Simulation summary

Crystal  Space group  System  Method  Remark  Result  experimental value
VWGe2Si2 (010)  Cmmm, No. 65  12.0 Å film  DFT-PBE  -  calculated energy band gap 0.00 eV  -
InGaSe2  R3m, No. 160  isolated sheet, 3 layers  PBE+D3(BJ)  doubtful  E_vac − E_CBM 4.39 eV  -
SnSi2Ge3  P3m1  neutral Si vacancy (site 2 of 2), 24-atom cell, from the pure elements  DFT-PBE  -  defect formation enthalpy ΔHf 2.04 eV  -
zinc-blende SiGe  F-43m  (110) surface, 9.9 Å film, hydrogen-capped  DFT-PBEsol  -  E_vac − E_CBM 3.47 eV  -
HfWCGe  R3m  O substituting for C, 1 in 7  DFT-PBE  -  DOS near EF (about ±0.4 eV) 0.480 states/eV per atom  -
hexagonal close-packed Zn (0001)  -  12.3 Å film  DFT-PBE  -  vacuum work function 3.99 eV  work function = 4.26 eV ((0001) face, photoelectric)
NaAgClBr  R3m  (11-20) surface, 6.2 Å film  DFT-PBE  -  calculated Eg^dir 2.560 eV  -
FeTi2P2Cl2  P1, No. 1  -  DFT-r2SCAN  doubtful: a missing or small moment may come from starting with too little spin, or none  DOS near EF (about ±0.4 eV) 0.690 states/eV per atom  -
Sr2HfZrO6  P21/c  (001) surface, 8.8 Å film  HSE06@PBE  -  calculated energy band gap 5.10 eV  -
SrRuO3  Imma, No. 74  -  WC  -  DOS near EF (about ±0.4 eV) 0.503 states/eV per atom; degree of spin polarisation around EF -21.39 %; largest single-site spin moment (m_max) 1.256 Bohr magnetons  SrRuO3 (perovskite, Pnma): ordered moment = 1.4 μB (for Ru, neutron diffraction)
Sb2Se3  Pnma, No. 62  isolated sheet, 2 layers  HSEsol  -  ionisation energy 5.41 eV  Sb2Se3 (orthorhombic, Pbnm setting, Pnma): ionisation energy = 5.13 eV ((100) face, XPS valence band edge and secondary electron cut-off)
TaNb3N4  P-6m2, No. 187  F substituting for N (next to 3 Nb and 3 Ta), 1 in 16  DFT-PBEsol  -  lattice parameter along the a axis 2.964 Å; c lattice constant 11.12 Å; mean dopant-site bond length (CN = 6) 2.299 Å; volumetric strain based on volume per atom 1.403 %  -
NbS2  R-3m, No. 166  isolated sheet, 4 layers  PBE+D3(BJ)  -  vacuum work function 5.36 eV  -
AgBF4  Cmcm, No. 63  -  DFT-r2SCAN  -  frequency of the highest optical mode at Γ in the computed cell 1069 cm-1  -
MoSi5C6  Cm, No. 8  P substituting for C (site 6 of 6), 1 in 18  RPBE  doubtful: it includes the strain energy of another functional's geometry  ΔE_sub -0.27 eV  -
MnFePdNi  Ama2, No. 40  -  PET-OMat-S (machine-learned potential)  -  softest optical mode frequency at q = 0 (negative if unstable) 63.70 cm-1  -
SrCaPBr  -  (110)-oriented film, about 9 Å thick (on the ordered crystal's own axes), with Zn for the outermost Ca  DFT-PBE  -  DOS near EF (about ±0.2 eV) 0.507 states/eV per atom  -
LaYP2O8  I-4m2, No. 119  neutral P vacancy (site 1 of 2), 36-atom cell  DFT-r2SCAN  -  net μ_spin per cell 1 Bohr magnetons; largest single-site spin moment (m_max) 0.382 Bohr magnetons  -
ScInAl2S6  R3, No. 146  Hg substituting for Al (site 1 of 2), 1 in 8  DFT (LDA)  -  net μ_spin per cell 0.948 Bohr magnetons; largest single-site spin moment (m_max) 0.083 Bohr magnetons  -
SrGaAl2As  P3m1  (11-20) surface, 6.4 Å film  DFT (LDA)  -  vacuum work function 3.93 eV  -
ZnIn2S4  I-4, No. 82  Sn substituting for In (site 1 of 2), 25% Sn  DFT-r2SCAN  -  lattice parameter along the a axis 5.562 Å; c lattice constant 11.21 Å; mean dopant-site bond length (CN = 4) 2.583 Å; volumetric strain based on volume per atom 2.503 %  -
HfSSe  P21/m  sheet, 3 layers  r2SCAN+D3(BJ)  -  energy of cleavage 0.34 J/m2  -
BaSrZr2O6  I-42m, No. 121  Nb substituting for Zr, 1 in 8  DFT-r2SCAN  -  ΔE_sub 2.94 eV  -
Hf3SiO8  R-3  -  PBE0  -  calculated energy band gap 5.47 eV  -